Simulation summary

1. RuCo3Ni2 (space group P3m1, trigonal), (11-20) facet, film thickness 5.1 Å: GGA-PBEsol mean distance to the closest neighbouring atom 2.376 Å, film thickness measured between the outermost atomic centers 3.768 Å, separation of the closest pair of atoms 2.328 Å
2. SiGe3C4 (space group P-43m, cubic): LDA mixing enthalpy with respect to F-43m SiC and F-43m GeC 4.929 meV atom⁻¹
3. Al5InAs3P3 (space group P1, triclinic): GGA-PBE (remark: doubtful: it includes the strain energy of another functional's geometry) enthalpy of formation -0.50 eV per atom
4. TaSiC2 (space group P3m1, trigonal), scandium substituting for tantalum (site 1 of 4), 1/12 substitution: GGA-PBE (remark: doubtful: it includes the strain energy of another functional's geometry) energy of substitution -0.77 eV
5. SiGe (space group P3m1, trigonal), (11-20) facet, H-terminated 5.9 Å slab: GGA-PBE computed lowest direct bandgap 1.545 eV
6. orthorhombic tin selenide (space group Pnma, orthorhombic), 2D form, 4-layer stack: LDA computed bandgap 0.59 eV; vs observed: SnSe (alpha phase monolayer, staggered black-phosphorus type, Pnma): band gap 2.12 eV (monolayer, film, 4.2 K, scanning tunneling spectroscopy)
7. SnSiO4 (space group P21, monoclinic), phosphorus substituting for oxygen (site 7 of 8), 1/16 substitution: r2SCAN+D3(BJ) M_tot per cell 1 μ_B, maximum site-projected spin moment 0.325 μ_B
8. lithium arsenide (space group Pm-3m, cubic), (111) facet, film thickness 9.1 Å: GGA-PBE DOS within ~0.2 eV of EF 0.401 states/eV per atom